| Crystal | Symmetry | Case | Theory | Remark | Result | observed |
|---|---|---|---|---|---|---|
| magnesium rhodium thallium germanide Mg₂Rh₄TlGe | P4/mmm | - | r²SCAN | - | net magnetization 0.00 Bohr magnetons per atom | - |
| Li2HfCl6 | C2/m | - | r2SCAN, of the electrons alone, at long wavelengths | - | birefringence 0.087; refractive index n 1.749 | - |
| Rb2YF5 | Cmcm | - | r²SCAN | - | net magnetization 0.00 Bohr magnetons per atom | - |
| sodium gold hydride NaAuH₃ | C2/m | - | an independent-particle absorption spectrum (r2SCAN, shifted to HSE06's gap) | by direct transitions alone, 0.12 eV above the indirect gap | threshold energy hν for an absorption coefficient of 1 per micron 0.66 eV | - |
| lithium nickel osmium hydride Li₂NiOsH₆ | Fm3̄m | - | r²SCAN | - | maximum on-site magnetic moment 1.06 μB; saturation magnetization 0.00 T; energy change from FM to the most stable non-FM ordering -280 meV per magnetic atom | - |
| Mo1 O7 Si2 | C2 | - | r²SCAN | - | optical permittivity ε_opt 2.53; min. optical phonon freq. (Γ point) 52 cm^-1; maximum phonon frequency ω_max at Γ (with NAC) 1192 cm^-1 | - |
| BaSb2Te4 | P4/mmm | - | r2SCAN+rVV10 | - | average volume per atom 34.6 Å³/atom | - |
| Rb2MnGeCl6 | Amm2 | - | r2SCAN+rVV10 | - | heat of formation -1.75 eV/atom | - |
| Cs3InF6 | P21/c | - | HSE | - | theoretical band gap Eg 7.42 eV | - |
| potassium chromium selenide KCrSe₂ | R3̄m | - | r²SCAN | - | highest hole effective mass in any crystal direction 6.03 mₑ; splitting between the top two valence bands at the VBM 0.00 eV; minimum energy separation to the next conduction band for states near the CBM 0.76 eV; minimum energy spacing between the highest and second-highest valence bands near the band edge 0.00 eV | - |
| 1T-HfSe₂ | P3̄m1 | - | r2SCAN+D4 | - | theoretical ΔE (lowest direct gap − fundamental gap, free-standing 1L) 0.83 eV; IP of the freestanding monolayer 5.90 eV; vacuum potential step across an isolated monolayer 0.00 eV; theoretical band gap increase from bulk to freestanding monolayer 0.14 eV; net magnetic moment per unit area of a freestanding monolayer 0 μB per nm² | - |
| indium telluride InTe | P6₃/mmc | - | r2SCAN+rVV10 | - | solar absorptivity of a planar surface 52 %; Q_LSP (−ε′/ε″) at 1064 nm 0.24; reflectivity at 1064 nm 46 %; daylight transmittance at a film thickness of 10 nm 29 %; polarization contrast in reflectance at 1064 nm 21 points | - |
| calcium silver sulfide CaAg₂S₂ | P3̄m1 | - | r2SCAN, of the electrons alone, at long wavelengths | - | refractive index n 2.540; birefringence 0.084 | - |
| Cu1 Ga1 Ge2 P4 | P4̄2c | - | r²SCAN | - | average lattice thermal conductivity κL at 300 K without isotope scattering (Boltzmann transport equation, r2SCAN) 57.42 W m⁻¹ K⁻¹; four-phonon scattering rate of heat-carrying phonons normalized to their total rate at 300 K (Boltzmann equation, r2SCAN functional) 10 %; lattice thermal conductivity enhancement on isotopic purification at 300 K (r2SCAN) 9.2 % | - |
| filled skutterudite SrRu₄Sb₁₂ | - | - | a learned potential, at 300 K with vibrations, on a structure that the potential relaxed and DFT didn't | - | MLIP atomic volume at 300 K with phonon contributions 23.72 Å³/atom | - |
| cerium ruthenium hydride CeRuH₃ | Pm3̄m | - | r²SCAN | - | ρ 7.77 g/cm³; energy relative to competing phases 59 meV per atom; cohesive energy 3.92 eV/atom; DOS at the Fermi level 0.56 per eV per atom | - |
| sodium lithium copper sulfide NaLi₂Cu₂S₃ | R3̄m | - | r2SCAN, for the best-conducting or the mean polarisation | - | lowest plasmon energy ħω_p (highest-conductivity or averaged polarization) 1.88 eV | - |
| Ho-Cu-Al compound HoCuAl₂ | R3̄m | - | phonons alone in r2SCAN, at 300 K | - | electron mean free path λ at 300 K (r2SCAN) 5.2 nm | - |
| Al1 Si1 Te3 | P3̄1m | - | r2SCAN+D4 | - | ρ 4.95 g/cm³; energy relative to competing phases -21 meV per atom | - |
| scandium rhodium hydride ScRhH₃ | Cmcm | - | GGA-PBEsol | - | resistivity of a square wire of width 8 nm at 300 K 6.0 micro-ohm cm | - |
| Li-In compound Li₃In | Fm3̄m | - | GGA-PBEsol | - | direction-averaged CLTE (PBEsol, full QHA, T = 300 K) 39.7 ×10⁻⁶ K⁻¹; proportion of the expansion from γ > 0 modes offset by γ < 0 modes at 300 K in PBEsol 0.0 % | - |
| Ca2ThS3 | P-3m1 | - | r²SCAN | - | net magnetization 0.00 Bohr magnetons per atom | - |
| silver yttrium sulfide AgYS₂ | I4₁md | - | r²SCAN | without LO-TO splitting | maximum zone-center phonon frequency (no LO-TO splitting) 297 cm^-1 | - |
| Lu-Ni-Sn compound LuNiSn₄ | Cmcm | wavelength: 633, thickness: 10 | GGA-PBEsol | - | lowest plasma energy ħω_p over all polarisations 2.73 eV; intermediate-to-maximum principal plasma frequency ratio 0.89; reflectivity at 633 nm 65 %; Q_LSP (−ε′/ε″) at 633 nm 0.29; L* 84; redness (a*) -2 | - |
| nickel manganese oxide Ni₃MnO₆ | R3 | - | r2SCAN+U | - | maximum on-site magnetic moment 2.54 μB; saturation magnetization 0.13 T; energy change from FM to the most stable non-FM ordering -28 meV per magnetic atom | - |
| mercury bromide HgBr₂ | P3̄m1 | - | r2SCAN+D4 | - | average volume per atom 30.0 Å³/atom | HgBr2 (Cmc21): volume 32.73 Å³/atom (diffraction) |
| Ni-Zn-Ga compound Ni₂Zn₂Ga | I4/mmm | - | r²SCAN | - | theoretical band gap Eg 0.00 eV | - |
| actinium niobium oxide AcNbO₃ | Pm3̄m | - | r²SCAN | - | average volume per atom 13.9 Å³/atom | - |
| As6 Ge6 Na1 | C2/m | - | r2SCAN+rVV10 | - | free-carrier plasma frequency along the direction where it is highest 3.18 eV; range of the plasma energy ħω_p over all directions (highest minus lowest) 1.44 eV | - |
| YRh3B2 | P6/mmm | - | r2SCAN+rVV10 | - | current spin polarization (I_maj − I_min)/(I_maj + I_min) 0.0 %; rms group velocity of electrons at the Fermi energy 5.89 10⁵ m/s; lowest intraband plasma frequency over all polarization directions 2.92 eV; resistivity–MFP product 12.4 10⁻¹⁶ Ω m²; ρ × λ (best axis) 5.7 10⁻¹⁶ Ω m²; product of bulk resistivity and mean free path along the least favourable axis 29.8 10⁻¹⁶ Ω m² | - |
| F1 O1 Sc1 | Pmmn | - | r2SCAN+D4 | - | min. optical phonon freq. (Γ point) -69 cm^-1; maximum phonon frequency ω_max at Γ (with NAC) 768 cm^-1 | - |
| Er-Mg compound ErMg₃ | Fm3̄m | - | PBEsol, Reuss's bound at 300 K | - | PBEsol-calculated K_Reuss at 300 K 40.2 GPa | - |